First-principles data

formula & symmetry & case & observed & theory & remark & result \\
\hline
Sr₂ZnO₆Se & Pc & - & - & DFT-r2SCAN & - & enthalpy of formation -1.94 eV/atom \\
SrMnO2(SO4) & P-1 & - & - & r2SCAN+U & - & enthalpy of formation -2.23 eV/atom \\
Mo2PdCu & P21 & no spin & - & DFT-r2SCAN & - & enthalpy of formation -0.05 eV/atom \\
Ge₃Ir₂Te₃ & R3̄ & - & - & r2SCAN+rVV10 & - & magnetization M 0.00 Bohr magnetons per atom \\
Mg2Al2C2S & R-3m & - & - & the RPA on formation and cohesion (on r2SCAN's orbitals) & - & energy of formation from the elements within the RPA -0.65 eV/atom; E_coh (RPA) 4.38 eV/atom \\
Ru₃MgSb₃ & P2₁/c & - & - & r2SCAN+rVV10 & - & magnetization M 0.00 Bohr magnetons per atom \\
HfMgAg₂O₄ & C2/m & - & - & DFT-r2SCAN & - & enthalpy of formation -2.22 eV/atom \\
Sr3YScAs4 & Cmc21 & - & - & DFT-r2SCAN & - & magnetization M 0.00 Bohr magnetons per atom \\
TiZnSb₂O₆ & P2₁/c & - & - & r2SCAN+rVV10 & - & magnetization M 0.00 Bohr magnetons per atom \\
Ag₅SbPON & Pmma & - & - & r2SCAN+rVV10 & - & volume per atom 18.4 A^3/atom \\
RhRb₃O₂ & P4₁2₁2 & - & - & DFT-r2SCAN & the magnetic order is undecided & maximum magnetic moment on an individual atom 1.06 Bohr magnetons; spontaneous magnetization 0.15 T; energy gain of the FM state over the most stable alternative spin configuration 1 meV per magnetic atom \\
Hf5Ti2B2 & P21 & - & - & DFT-r2SCAN & - & maximum magnetic moment on an individual atom 0.67 Bohr magnetons; spontaneous magnetization 0.00 T; absolute DOS spin polarization at E_F 0.00 %; energy gain of the FM state over the most stable alternative spin configuration -6 meV per magnetic atom \\
Fe₈Nb₃Sc & P3m1 & - & - & DFT-r2SCAN & - & maximum magnetic moment on an individual atom 2.63 Bohr magnetons; spontaneous magnetization 1.13 T; absolute DOS spin polarization at E_F 33 %; energy gain of the FM state over the most stable alternative spin configuration 7 meV per magnetic atom \\
TcNiO₃ & R3c & - & - & r2SCAN+U & - & enthalpy of formation -1.52 eV/atom \\
La9Co2Bi9 & I4/mmm & - & - & DFT-r2SCAN & the magnetic order is undecided & magnetization M 0.00 Bohr magnetons per atom \\
CrKSe₂ & R3̄m & - & saturation moment per atom 0.6825 μB (in a saturating field, 2 K, vibrating-sample magnetometry) & r2SCAN+rVV10 & the magnetic order is undecided & magnetization M 0.75 Bohr magnetons per atom \\